Simulation summary

orthorhombic Ag3Au [Pmm2, #25]; LDA; near-Fermi-level density of states (DOS, window half-width ≈ 0.2 eV): 0.248 states/eV per atom; mean Fermi velocity ⟨vF⟩: 11.45 10⁵ m/s
rhombohedral B2InLuO6 [R-3, #148]; HSE06; calculated minimum vertical band gap: 6.120 eV
tetragonal MgNa2Se4Sn [I-4, #82]; HISS; calculated minimum vertical band gap: 3.115 eV
BaO [P63/mmc], at 4 GPa; PBEsol (remark: without LO-TO splitting); ω_max(Γ): 294 cm-1; vs experiment: BaO (Fm-3m) at ambient pressure: highest zone-centre phonon = 146 cm⁻¹ (infrared TO mode)
orthorhombic CoRh [Amm2, #38], in the unit cell of FeCo; HSE12 (remark: doubtful: it relaxed to a cell whose proportions differ from the given one's by over 8%); net magnetic moment μ: 1.65 μ_B/atom
orthorhombic ordered GaP0.5As0.5 [Pmn2_1, #31]; PET-OMAD-S (machine-learned potential); formation energy: -0.35 eV atom⁻¹
Ge3N2 [R-3m]; OFR2; mean atomic volume: 12.8 A^3/atom
Hf2TiMnAl3 [P6mm], -1% uniaxial strain along [11-20]; PBEsol (remark: without LO-TO splitting); ω_max(Γ): 513 cm-1
rhombohedral MgPb3S3Se [R3m, #160]; HSE06; lowest zone-centre optic mode frequency (negative when imaginary): 37.31 cm-1
OF2 [I41/amd]; evGW0@r2SCAN; calculated minimum vertical band gap: 10.43 eV
K2CoF2Br2 [C2/m]; r2SCAN+rVV10; largest atomic spin magnetic moment: 2.553 μ_B
hexagonal N5Ta4V [P-6m2, #187]; OFR2; formation energy: -1.37 eV atom⁻¹
NaInTe2 [R-3m]; PET-OMat-S (machine-learned potential) (remark: without LO-TO splitting); ω_max(Γ): 157 cm-1
rhombohedral Be3Hg4Se2Te5 [R3m, #160]; PET-OMat-S (machine-learned potential); mean atomic volume: 28.8 A^3/atom
Ge2STe3 [Cm], +0.8% biaxial strain in the (001) plane; r2SCAN+D3(BJ) (remark: doubtful: a label or description may not fit the structure that was computed); mean atomic volume: 34.2 A^3/atom
Co2CuAl [Fm-3m]; r2SCAN-L; net magnetic moment μ: 0.32 μ_B/atom